Within WC, bcc Fe (space group Im-3m) (+3% biaxial strain in the (001) plane) is found to have a density of states within about 0.2 eV of the Fermi level of 0.970 states/eV per atom, a mean Fermi velocity of 3.849 10⁵ m/s, a spin polarisation near the Fermi level of 44.14 %, a largest spin moment on one atom of 2.239 μB and an energy relative to the unstrained cell of 19.39 meV/atom. Measurements on unstrained Fe (Im-3m) find an ordered moment of 2.2 μB (for Fe, neutron scattering).
N₄Pd₄Sn (space group P-43m) was studied in DFT-PBE (remark: doubtful: it includes the strain energy of another functional's geometry), where its energy of formation equals 1.07 eV per atom.
ordered InP₀.₅As₀.₅ (space group P-4m2) was studied in GFN1-xTB (tight binding), where its elastic constant C44 equals 23.73 GPa, its Poisson's ratio (Hill average) equals 0.358, its Vickers hardness (empirical estimate) equals 2.851 GPa, its longitudinal speed of sound in a polycrystal equals 4.089 km/s, its transverse speed of sound in a polycrystal equals 1.921 km/s and its elastic Debye temperature equals 214.0 K.
Within MACE-MPA-0 (machine-learned potential), Nb2SiAs (space group P63/mmc) (remark: without LO-TO splitting) is found to have a top optical phonon of 359 cm⁻¹.
H₈Li₃N₄Na (space group I-4) was studied in PET-OMAD-S (machine-learned potential), where its energy of formation equals -0.54 eV per atom.
HfNiSi (space group F-43m) was studied in PW91, where its elastic constant C44 equals 91.85 GPa, its Poisson's ratio (Hill average) equals 0.262, its longitudinal speed of sound in a polycrystal equals 5.544 km/s, its transverse speed of sound in a polycrystal equals 3.147 km/s and its elastic Debye temperature equals 411.6 K.
SnSi3C2Ge2 (space group P3m1) was studied in DFT (LDA), where its energy of formation equals 0.45 eV per atom.
Within PBE+D3(BJ), O₄Sn₃Zn (space group P4mm) (on the lattice of CdSn3O4) is found to have a hole mass (harmonic mean over directions) of 1.050 m_e.